Calculated properties

r2SCANh gives orthorhombic bismuth tantalate (BiTaO4) (Cmc2_1) an average volume per atom of 14 Å^3/atom. When BiTaO4 (Pnna) is measured, the volume is 13.72 Å³/atom (diffraction).
r2SCAN+rVV10 gives rhombohedral NiTcCl6 (R-3) an average volume per atom of 20 Å^3/atom.
HSEsol predicts that Zn3Al2Te6 (R3) has an average volume per atom of 29 Å^3/atom.
r2SCAN predicts that tetragonal NaAgSe (P4/nmm) has an average volume per atom of 22 Å^3/atom.
r2SCAN gives Mn2C (P-3m1) an average volume per atom of 10 Å^3/atom.
r2SCAN+D4 predicts that tetragonal TaSbO3 (I-4) has an average volume per atom of 15 Å^3/atom.
r2SCAN predicts that monoclinic CaMgCu2As2 (P2_1/m) has an average volume per atom of 18 Å^3/atom.
PBE predicts that hexagonal TmAuIn (P-62m) has an average volume per atom of 23 Å^3/atom.
PBEsol gives rhombohedral Na4CuF5 (R-3m) an average volume per atom of 13 Å^3/atom.
r2SCAN+rVV10 gives Ba2ZrO4 (P4/mmm) an average volume per atom of 17 Å^3/atom. Experiment gives Ba2ZrO4 (I4/mmm) a volume of 17.16 Å³/atom (diffraction).
HSE06 gives Bi4SnTe4 (P-3m1) an average volume per atom of 35 Å^3/atom.
r2SCAN predicts that rhombohedral RbGdO2 (R-3m) has an average volume per atom of 18 Å^3/atom. Measurements on it find a volume of 17.79 Å³/atom (diffraction).
r2SCAN predicts that BaC2 (P4/mmm) has an average volume per atom of 20 Å^3/atom.
r2SCAN gives hexagonal Gd2CuBi2 (P6_3mc) an average volume per atom of 27 Å^3/atom.
optB86b-vdW gives rhombohedral Tm2SiI2 (R-3m) an average volume per atom of 31 Å^3/atom.
r2SCAN predicts that orthorhombic LiCo2BS4 (Pmn2_1) has an average volume per atom of 17 Å^3/atom.